| crystal | space group | system | theory | remark | result | measured |
|---|---|---|---|---|---|---|
| 2H-WS2 | #194 | two-dimensional crystal, 3 layers | r2SCAN+rVV10 | - | electron affinity χ 4.0 eV | WS2 (R3m): electron affinity 3.62 eV (film, 1 layer, inverse photoemission with UPS) |
| Ca1 F2 Na2 O1 | #123 | Ag-on-Na substitution (Ag_Na), 1 in 8 | DFT (PBE) | - | a 4.650 angstrom; lattice constant c 4.706 angstrom; mean dopant-site bond length (CN = 4) 2.385 angstrom; lattice volume change on a per-atom basis -0.132 % | - |
| Al1 In1 O3 | #155 | Pb-on-In substitution (Pb_In), 1 in 8 | RPBE | doubtful: it includes the strain energy of another functional's geometry | substitutional energy 2.6 eV | - |
| Pt2Si | I4/mmm | (101) surface, 9.8 Å film | DFT (PBEsol) | - | workfunction 5.1 eV | Pt2Si (I4/mmm): work function 5.17 eV (photoemission in ultrahigh vacuum) |
| body-centered cubic Nb (111) surface | - | 12.3 Å film | DFT (PBEsol) | - | average distance from each atom to its closest neighbor 2.701 angstrom; height difference between the highest and lowest nuclei in the film 10.62 angstrom; shortest interatomic distance d_min 2.541 angstrom | - |
| Ba1 Pt1 Si3 | #107 | Ca-on-Ba substitution (Ca_Ba), 1 in 5 | r2SCAN meta-GGA | - | a 4.399 angstrom; lattice constant c 9.976 angstrom; mean dopant-site bond length (CN = 17) 3.309 angstrom; lattice volume change on a per-atom basis -2.081 % | - |
| Al1 Ni1 | #166 | Fe-on-Ni substitution (Fe_Ni), under +1.6% of biaxial strain in the (0001) plane ({111} on the underlying cubic axes), 1 in 16 | DFT (PBE) | - | substitutional energy 0.7 eV | - |
| Bi1 La4 Sb3 | #221 | neutral La monovacancy (V_La) (next to 2 Bi and 4 Sb), 32-atom cell, from the pure elements | PBEsol+D3 | doubtful: it includes the strain energy of another functional's geometry | defect formation enthalpy ΔHf 5.7 eV | - |
| Al2Ru | Fm-3m | (110) surface, 8.2 Å film | DFT (PBEsol) | - | workfunction 4.4 eV | - |
| zinc-blende GaSb | F-43m | neutral Ga-on-Sb antisite, 32-atom cell, Ga-rich | SevenNet-0+D3(BJ) (machine-learned potential) | - | defect formation enthalpy ΔHf 0.5 eV | - |
| Co5 Ir5 Ru2 | #156 | - | r2SCAN meta-GGA | - | density of states N(E) averaged over approximately EF ± 0.4 eV 0.984 states/eV per atom; spin polarisation of the electronic states near the Fermi level -6.97 %; maximum spin magnetic moment on a single atom 2.087 μ_B | - |
| Ni3 Ru1 Si8 | #221 | - | DFT (PBE) | - | a 5.492 angstrom | - |
| C1 N2 Ta2 W1 | #38 | - | DFT (PBE) | - | a 2.903 angstrom; unit cell dimension b 9.187 angstrom; lattice constant c 5.189 angstrom; D_calc 14.06 g/cc; average distance from each atom to its closest neighbor 2.072 angstrom; mean W–neighbor distance (3 nearest neighbors) 2.017 angstrom | - |
| CoNi3Si4 | Pm | neutral Co-on-Si antisite (site 1 of 4), 32-atom cell, from the pure elements | DFT (PBE) | doubtful: it includes the strain energy of another functional's geometry | defect formation enthalpy ΔHf 2.3 eV | - |
| cubic SnTe | - | - | HSE06 hybrid DFT | - | theoretical bandgap 0.4 eV | band gap 0.18 eV (NaCl type, 300 K) |
| beta-MnO2 (100) surface | #136 | 4.5 Å film | PW91 | not the ground state | net magnetic moment μ 1.0 μB per atom | - |
| Mn1 O3 Zr1 | #161 | Ga-on-Mn substitution (Ga_Mn), 1 in 8 | DFT (PBE) | - | theoretical maximum bandgap in the neighbourhood of the Fermi energy 1.501 eV; theoretical HOMO-LUMO gap 0.033 eV | - |
| Bi1 Cl1 Te1 | #186 | neutral Cl self-interstitial (Cl_i), under +1.6% of biaxial strain in the (0001) plane (on the ordered crystal's own axes), 24-atom cell | PBEsol+D3 | doubtful | total spin magnetic moment of the cell 0.448 μ_B; maximum spin magnetic moment on a single atom 0.047 μ_B | - |
| Ga4 In2 P3 Sb3 | #25 | Sn-on-In substitution (Sn_In), 1 in 4 | r2SCAN meta-GGA | - | substitutional energy 1.1 eV | - |
| C1 N1 Nb1 Ta1 | #156 | neutral Nb monovacancy (V_Nb), 36-atom cell, from the pure elements | PET-OMat-S (machine-learned potential) | - | defect formation enthalpy ΔHf 2.6 eV | - |
| C1 P2 Ta3 | #155 | - | PET-OMAD-S (machine-learned potential) | - | polycrystalline shear modulus in the Voigt-Reuss-Hill approximation 116.8 GPa; Hill-averaged Young's modulus 299.7 GPa; highest zone-center phonon frequency of the computed cell 442.1 cm^-1; energy of mixing ΔE_mix (reference states: TaP and TaC, both in space group P-6m2) 130.1 meV per atom | - |
| Ag6 As1 P1 S8 | #6 | - | PBE+D3(BJ) | - | hole effective mass (harmonic mean over directions) 0.899 m₀ | - |
| CuAu-type LiBi | - | Ag-on-Bi substitution (Ag_Bi), 1 in 16 | r2SCAN meta-GGA | - | density of states N(E) averaged over approximately EF ± 0.4 eV 0.317 states/eV per atom | - |
| Y2Sc3In2N7 | Imm2 | Pb substituting for In (site 1 of 2), 1 in 4 | DFT (PBE) | - | a 3.344 angstrom; unit cell dimension b 4.726 angstrom; lattice constant c 23.28 angstrom; mean dopant-site bond length (CN = 6) 2.495 angstrom; lattice volume change on a per-atom basis 1.973 % | - |
| N1 Sc1 Zr3 | #63 | - | DFT (PBE) | - | volume 19 A^3/atom | - |
| C1 N4 Zr5 | #12 | neutral Zr monovacancy (V_Zr) (next to 6 N), 30-atom cell, from the pure elements | optB88-vdW | doubtful: it includes the strain energy of another functional's geometry | defect formation enthalpy ΔHf 3.3 eV | - |
| MgCdZnTe3 | P3m1 | B substituting for Zn, 1 in 4 | r2SCAN meta-GGA | doubtful: the moment doesn't fit the electron count, so bands are partly filled on this k-mesh | total spin magnetic moment of the cell 0.556 μ_B; maximum spin magnetic moment on a single atom 0.163 μ_B | - |
| ilmenite LiNbO3 (10-11) surface | - | 13.0 Å film | DFT (PBE) | - | E_vac − E_VBM 7.4 eV | - |
| full-Heusler Co2FeAl (110) surface | - | 6.0 Å film | DFT (PBE) | - | net magnetic moment μ 1.2 μB per atom | - |
| Ba2OS | R-3m | (11-20) surface, 6.2 Å film | PET-OMat-S+D3(BJ) (machine-learned potential) | - | γ_surf 0.8 J m⁻² | - |
| Hf1 Se6 Ta1 Zr1 | #8 | - | optB86b-vdW | - | density of states N(E) averaged over approximately EF ± 0.2 eV 0.324 states/eV per atom | - |
| MgTa2O6 | Pmn21 | neutral Ta vacancy, 36-atom cell, from the pure elements | SevenNet-0 (machine-learned potential) | - | defect formation enthalpy ΔHf 16.5 eV | - |